Calculated properties

Ca3MgZn2N2As2 in Pm by r2SCAN → volume 18.5 Å³/atom
Y3Pd2Al7 in R-3m, uniaxial strain ε = -1% along [0001] by MACE-MPA-0 (machine-learned potential) → volume 18.9 Å³/atom
ZrTiPd2Si4 in Pm, -1.5% biaxial strain parallel to (001) by PBEsol → volume 15.1 Å³/atom
AgCuGa2Te3Se in Cm by r2SCAN → volume 27.5 Å³/atom
Ti4NbN5 in I4/mmm by PBEsol → volume 9.6 Å³/atom
Nb2WRe5 in Imm2 by PBEsol → volume 15.4 Å³/atom
Ba2Cu2Cd2Te5 in C2/m by r2SCAN → volume 31.8 Å³/atom
Ag2Hg2TiS4 in I-42m by PET-OMat-S (machine-learned potential) → volume 23.3 Å³/atom
simple cubic barium bismuthate, pressure: 2 GPa by r2SCAN → volume 16.5 Å³/atom; vs experiment: BaBiO3 (C2/m) at ambient pressure: volume 16.42 Å³/atom (diffraction)
Sn3Ge2Si7 in P3m1, -1% biaxial strain parallel to (11-20) by MACE-MPA-0 (machine-learned potential) → volume 24.1 Å³/atom
NaScRuH6 in F-43m by SevenNet-0 (machine-learned potential) → volume 8.9 Å³/atom
TaMo7 in P4/mmm, uniaxial strain ε = -2.4% along [110] by PBEsol → volume 15.4 Å³/atom
BaMgAsF in P4/nmm by MS0 → volume 23.3 Å³/atom
Ni2AuAl5 in P2 by PBEsol → volume 13.9 Å³/atom
KLaTi2O6 in Amm2, relaxed from the Cm phase by PBEsol → volume 11.8 Å³/atom
Pb2SrCaTe4 in P2/m by PET-MAD-S 1.6 (machine-learned potential) → volume 34.9 Å³/atom
C6H6In2F2S4 in P-1, pressure: 1 GPa by r2SCAN+D3(BJ) → volume 13.9 Å³/atom
HfZrMoSe6 in R3 by r2SCAN+D3(BJ) → volume 23.9 Å³/atom
Ga3AlAs3Sb in R3m by HSE06 → volume 24.3 Å³/atom
Zr3Si5C8 in P3m1 by PBEsol → volume 12.4 Å³/atom
Hf8Si in I4/mmm by mBEEF → volume 20.1 Å³/atom
Ba2Mg6In in P-3m1 by PBEsol → volume 29.4 Å³/atom
MgCd3Zn2S6 in Cm by MACE-MPA-0 (machine-learned potential) → volume 23.6 Å³/atom
Zr5Ti3Co2Ag6 in I4mm, pressure: 2.5 GPa by EAM (force field) → volume 17.9 Å³/atom
C4H6Cl10Si4 in P-1, pressure: 4 GPa by r2SCAN+D3(BJ) → volume 15.3 Å³/atom; vs experiment: C4H6Cl10Si4 (P-1) at ambient pressure: volume 18.94 Å³/atom (293 K, diffraction)
MgPt4PdSb in P4/mmm, -1.5% biaxial strain parallel to (001) by MACE-MPA-0 (machine-learned potential) → volume 17.0 Å³/atom
Zn4P6N12S in I-43m, -4.5% uniaxial strain along [111] by PET-OMAD-S+D3(BJ) (machine-learned potential) → volume 11.4 Å³/atom
Ta2Co in I4/mcm, uniaxial strain ε = +1.6% along [001] by r2SCAN → volume 15.4 Å³/atom; vs experiment: unstrained Ta2Co (I4/mcm): volume 15.49 Å³/atom (diffraction)
TiNi4Pt5 in P4/mmm by EAM (force field) → volume 13.3 Å³/atom
Zn3AsCl3 in Pm by PET-OMAD-S (machine-learned potential) → volume 25.1 Å³/atom
LaZn2 in Imma, +1.5% biaxial strain in the (010) plane by PBEsol → volume 21.4 Å³/atom; vs experiment: unstrained LaZn2 (Imma): volume 23.00 Å³/atom (diffraction)
Ta8CP3 in P422 by SevenNet-l3i5 (machine-learned potential) → volume 15.1 Å³/atom